Calculated properties

When InO6Sr2Ta (P21/c) is measured, the band gap is 3.84 eV (powder, diffuse reflectance). At the HSE06 level, InO₆Sr₂Ta [Fm3̄m, #225] shows a calculated band gap of 6.0 eV.

At the r2SCAN level, Ca₇Ge₁₃Ni₄ [P4/m, #83] shows a calculated band gap of 0.0 eV.

According to HSE06, C₂₀H₃₄N₄O₈ [P1̄, #2] has a calculated band gap of 4.9 eV.

At the r2SCAN level, BaGa₃Ru₂ [Cmcm, #63] shows a calculated band gap of 0.0 eV.

At the r2SCAN level, GaGe₅Mn₆Y [P6̄m2, #187] shows a calculated band gap of 0.0 eV.

At the HSE06 level, Li₃PaTe₆Ti₂ [C2/m, #12] shows a calculated band gap of 0.9 eV.

According to r2SCAN, Ti4MoCo3 [P4/mmm] has a calculated band gap of 0.0 eV.

At the HSE06 level, W3MoTe4Se4 [P-6m2] shows a calculated band gap of 0.6 eV.